When orthorhombic Al4CO4 [No. 36] is calculated with r²SCAN, the formation energy is -2.51 eV/atom. When it is measured, the formation enthalpy is -2303 kJ/mol (powder, 298.15 K, vapour pressure measurements).
We ran r2SCAN+U+rVV10 on triclinic FeMoO4 [No. 2] and found that its formation energy is -1.82 eV/atom. As measured, FeMoO4 (C2/m) has a formation enthalpy of -1060 kJ/mol (298 K, Kubaschewski's thermochemical tables).
When Cs4Zn3As2S2 [C2/m] is calculated with HSE06+D3, the formation energy is -0.86 eV/atom.
When hexagonal Hf2TlN [No. 194] is calculated with r2SCAN+rVV10, the formation energy is -1.06 eV/atom.
We ran r²SCAN on cubic HfTi3C4 [No. 221] and found that its formation energy is -0.95 eV/atom.
When trigonal Mg3Ga2W4O18 [No. 150] (no spin) is calculated with r²SCAN, the formation energy is -2.38 eV/atom.
We ran r²SCAN on Heusler Ru2HfSn [No. 225] and found that its formation energy is -0.68 eV/atom.
When MnCoPtAl [P4/nmm] is calculated with r²SCAN, the formation energy is -0.69 eV/atom.
When tetragonal Ac3Ni4Rh2B6C3 [No. 139] is calculated with r²SCAN, the formation energy is -0.44 eV/atom.
We ran r2SCAN+rVV10 on rhombohedral Ca4Al2Sb2Te3 [No. 166] and found that its formation energy is -1.28 eV/atom.
We ran r2SCAN+rVV10 on Ac3BiS3 [Cc] and found that its formation energy is -2.12 eV/atom.
We ran r2SCAN+rVV10 on rhombohedral CsHf8N10 [No. 166] and found that its formation energy is -1.83 eV/atom.
When trigonal BaCu2SiTe4 [No. 152] is calculated with r²SCAN, the formation energy is -0.61 eV/atom.
We ran r2SCAN+rVV10 on YSiTe3 [R-3] and found that its formation energy is -0.90 eV/atom.
When tetragonal In8As7PS32 [No. 81] is calculated with r2SCAN+rVV10, the formation energy is -0.33 eV/atom.
When triclinic Cr2O2(TeO3) [No. 2] is calculated with r²SCAN, the formation energy is -1.86 eV/atom.
When YBiO3 [R3c] is calculated with r²SCAN, the formation energy is -2.53 eV/atom.
We ran PBE0 on rhombohedral TcSi15N32 [No. 148] and found that its formation energy is -0.47 eV/atom.
When tetragonal Hf3TiO8 [No. 121] is calculated with r²SCAN, the formation energy is -3.65 eV/atom.
When tetragonal Rb2CdSnTe4 [No. 121] is calculated with r2SCAN+rVV10, the formation energy is -0.80 eV/atom.
We ran HSE06 on monoclinic K2LaTh5O11N [No. 11] and found that its formation energy is -3.32 eV/atom.
When LiGdMg14Se16 [I4/mmm] is calculated with HSEsol, the formation energy is -1.48 eV/atom.
We ran r2SCAN+rVV10 on AlGeAsO6 [Pc] and found that its formation energy is -2.08 eV/atom.
When tetragonal Mn7SiSb2 [No. 107] is calculated with r²SCAN, the formation energy is -0.18 eV/atom.